First-principles data

## BaBi₂F₈ [C2/m]
HSE06 results
net spin moment: 0.00 μB/atom

## CaAuSb [F-43m]
GGA-PBE results
net spin moment: 0.00 μB/atom

## KPF6 [R-3]
HSE06 results
net spin moment: 0.00 μB/atom

## TlCr₂F₇ [Imma]
r2SCAN+U results
net spin moment: 0.00 μB/atom

## Ta2GaC MAX phase [P63/mmc]
r²SCAN results
net spin moment: 0.00 μB/atom

## Na2LiIrH6 [Fm-3m]
r²SCAN results
net spin moment: 0.00 μB/atom

## PbEuCl4 [P4/mmm]
r²SCAN results
net spin moment: 1.17 μB/atom

## AgTcF₇ [Pc]
r2SCAN+rVV10 results
remark: the magnetic order is undecided
net spin moment: 0.00 μB/atom

## Si(CN)Br₃ [R3m]
r2SCAN+D4 results
net spin moment: 0.00 μB/atom

## K₃Sn₂HO₃ [P-3m1]
vdW-DF3-opt2 results
net spin moment: 0.00 μB/atom

## Fe₂(NH₃)₂S₃ [C2]
r²SCAN results
net spin moment: 0.00 μB/atom

## UPS [Imma]
r²SCAN results
remark: the magnetic order is undecided
net spin moment: 0.87 μB/atom
experiment: UPS (P4/nmm): saturation moment per atom = 0.3433 μB (single crystal, 20 K, vibrating-sample magnetometry)